At the DFT-PBE level, NbInC2 (P63mc) (remark: doubtful: it includes the strain energy of another functional's geometry) shows a ΔHf of 0.51 eV atom⁻¹.

According to PBE0@PBE, AlGa3P4 (Amm2) (+0.75% equibiaxial strain in (001)) has a theoretical minimum vertical band gap of 2.815 eV.

At the DFT-PBEsol level, calcium zirconate (CaZrO3) (Pnma) (same cell size and shape as CrZrO3) shows an electron effective mass m* of 1.47 m_0.

At the DFT-HSE06 level, a 2D sheet of SnZrS2Se2 shows a theoretical minimum vertical band gap of 1.115 eV.

At the DFT-PBE level, VTi3O8 (Immm) (uniaxially strained by -1% along [010]) shows a lattice constant a of 5.913 Å, a cell length b of 6.466 Å, a cell length c of 6.554 Å, a ρ_calc of 4.274 g/cm³, a mean distance to the closest neighbouring atom of 1.942 Å and a shortest bond length from O to its first coordination sphere of 1.932 Å.

At the DFT-PBEsol level, nitratine (sodium nitrate) (R-3c) (-0.75% equibiaxial strain in (0001)) shows an elastic strain energy of 0.421 meV atom⁻¹ and a ⟨σ∥⟩ (tension positive) of -0.486 GPa.

Measurements on AgCsO (I4/mmm) find a volume of 26.96 Å³/atom (diffraction). According to PBE+D3(BJ), AgCsO (I4/mmm) has an average volume per atom of 26.8 A^3/atom.

At the GFN1-xTB (tight binding) level, In2Ga3N5 (R3m) shows a softest optical mode frequency at q = 0 (negative if unstable) of 48.47 cm-1.

In the lab, unstrained EuAl2Si2 (P-3m1) shows a saturation moment per atom of 1.4 μB (single crystal, in a saturating field, 2 K, SQUID magnetisation). According to DFT-r2SCAN, EuAl2Si2 (P-3m1) (+1.5% uniaxial strain along [0001]) has a net magnetic moment μ of 1.38 μB per atom.

According to DFT-PBEsol, Laves phase Bi2Cs (remark: doubtful: the k-mesh, or the interpolation on it, may be too coarse) has a DOS within ~0.2 eV of EF of 0.731 states/eV per atom.

At the DFT-PBE level, RuTiW2O8 (P2/m) (+1% equibiaxial strain in (001)) shows a lattice constant a of 4.876 Å, a cell length b of 2.894 Å, a cell length c of 9.518 Å, a ρ_calc of 7.970 g/cm³, a mean distance to the closest neighbouring atom of 1.961 Å and a shortest bond length from Ru to its first coordination sphere of 2.034 Å.

According to DFT-PBEsol, NiAs-type titanium monoselenide (P63/mmc) has a DOS within ~0.2 eV of EF of 0.622 states/eV per atom and an average Fermi velocity of 2.404 10⁵ m/s.

According to SevenNet-0+D3(BJ) (machine-learned potential), Cd5ZnS5Se (P3m1) (at 0.5 GPa) has an average volume per atom of 24.6 A^3/atom.

According to DFT-PBEsol, Ag2PbSnS4 (C2/m) has a DOS within ~0.2 eV of EF of 0.217 states/eV per atom.

According to PBE+U, Bi2CrFeO6 (R3) has a net magnetic moment μ of 0.00 μB per atom.

At the rSCAN level, C3Si (P-4m2) (+2% biaxial strain in the (001) plane, other dimensions held) shows a theoretical minimum vertical band gap of 2.123 eV.